First-principles data

formula; space group; system; theory; remark; result; lab value
tetragonal Mg2Cu5; I4/mmm; -1.5% (001) biaxial strain; PET-MAD-S 1.6 (machine-learned potential); -; "ΔE vs. the undeformed cell 1.344 meV/atom; average in-plane stress (σxx + σyy)/2 (tensile > 0) -1.031 GPa"; -
trigonal NbSiC2; P3m1; -1.5% uniaxial deformation along [1-100]; PBEsol; -; "unit-cell edge length a 3.154 angstrom; lattice parameter c 16.56 angstrom; density 5.016 g/cc; ⟨dNN⟩ 1.947 angstrom; min. Nb–1NN distance 2.028 angstrom; distance from niobium to the furthest atom in its first coordination sphere 2.163 angstrom"; -
monoclinic In4GaAlAs6; Cm; -; rSCAN; doubtful: it includes the strain energy of another functional's geometry; formation energy -0.42 eV/atom; -
CsCl-type CdLa; Pm-3m; -; r²SCAN; -; "density of states within about 0.2 eV of the Fermi energy 1.327 states/eV per atom; mean carrier speed at the Fermi energy 2.990 10⁵ m/s; Voigt–Reuss–Hill shear modulus 19.11 GPa; Hill-averaged Young's modulus 50.36 GPa; C11 57.37 GPa; C12 40.27 GPa"; -
greenockite (cadmium sulphide); -; -; LDA; -; lowest optical-branch frequency at the BZ center (negative for an imaginary mode) 38.67 1/cm; -
tetragonal InLiSe; P4/mmm; -; MS2; doubtful; mean carrier speed at the Fermi energy 7.250 10⁵ m/s; -
cubic Lu2CdS4; Fd-3m; -; PBEsol; -; "Voigt–Reuss–Hill shear modulus 24.51 GPa; Hill-averaged Young's modulus 66.18 GPa; C11 95.24 GPa; C12 62.63 GPa; C44 32.21 GPa; Poisson's ratio (Voigt–Reuss–Hill average) 0.350"; -
tetragonal lanthanum niobate (LaNbO4); P-4m2; -; B3LYP; -; calculated electronic band gap 3.12 eV; LaNbO4 (monoclinic fergusonite, C2/c): band gap = 4.35 eV (powder, UV-vis diffuse reflectance)
tetragonal cesium lead triiodide; -; -3% (001) biaxial strain; vdW-DF2; -; "ΔE vs. the undeformed cell 11.28 meV/atom; average in-plane stress (σxx + σyy)/2 (tensile > 0) -1.259 GPa"; -
tetragonal HfZr2CN2; I4mm; +0.8% (001) biaxial strain; PBE; -; "density of states within about 0.2 eV of the Fermi energy 0.272 states/eV per atom; ΔE vs. the undeformed cell 2.748 meV/atom; average in-plane stress (σxx + σyy)/2 (tensile > 0) 4.412 GPa"; -
trigonal Al3As2Sb; P3m1; -; PBEsol; -; lowest optical-branch frequency at the BZ center (negative for an imaginary mode) 50.69 1/cm; -
monoclinic InGaP2; Cm; +0.75% uniaxial deformation along [100]; PBE0@PBE; -; calculated electronic band gap 2.11 eV; unstrained Ga0.5In0.5P (alloy, F-43m): band gap = 1.9 eV (298 K, direct, disordered, lattice-matched to GaAs, spectroscopic ellipsometry)
orthorhombic YAlGe; Cmcm; -; WC; doubtful: it includes the strain energy of another functional's geometry; formation energy -0.73 eV/atom; -
cubic VFeNiGe; F-43m; -; optB86b-vdW; -; "density of states within about 0.2 eV of the Fermi energy 1.132 states/eV per atom; mean carrier speed at the Fermi energy 1.783 10⁵ m/s; spin polarization near the Fermi level -42.33 %; maximum local spin moment 1.273 μ_B"; -
GaAl4As5; R3m; -1.2% uniaxial strain along [0001]; PET-OMat-S (machine-learned potential); -; "ΔE vs. the undeformed cell 1.223 meV/atom; σ_uniaxial (tensile > 0) -1.419 GPa"; -
tetragonal Mn6ZnGe; P4/mmm; constrained to the Mn6SnGe lattice; PBE; -; net magnetization 1.77 μ_B/atom; -
TlGaSSe; -; atomically thin sheet; HSE06; -; calculated minimum direct band gap 1.158 eV; -
corundum-type vanadium(III) oxide; -; +1.5% uniaxial deformation along [0001]; PBE; -; calculated electronic band gap 0.00 eV; unstrained V2O3 (phase not stated): band gap = 0.66 eV (70 K)
ReMoS2Te2; P3m1; +2% biaxial strain in the (0001) plane; PBE+D3(BJ); -; "unit-cell edge length a 3.343 angstrom; lattice parameter c 12.66 angstrom; density 8.154 g/cc; ⟨dNN⟩ 2.511 angstrom; min. Mo–1NN distance 2.424 angstrom; distance from molybdenum to the furthest atom in its first coordination sphere 2.713 angstrom"; -
tetragonal Al2AsSb; P-4m2; -; PBE; -; V/N 26.9 Å³/atom; -
tetragonal Ti2PtZn; P4/mmm; -; PBEsol; -; "unit-cell edge length a 3.199 angstrom; lattice parameter c 5.902 angstrom; density 9.793 g/cc; ⟨dNN⟩ 2.699 angstrom"; -
orthorhombic Sr6SnGeO2; Pmma; ordered Pmma structure with 33% unlike-atom pairs; SevenNet-l3i5 (machine-learned potential); -; formation energy -1.47 eV/atom; -
orthorhombic In2GaS3; Immm; -; PET-MAD-S 1.6 (machine-learned potential); -; formation energy -0.53 eV/atom; -
orthorhombic SrYIr4C4; F222; -; PBEsol; -; formation energy 0.11 eV/atom; -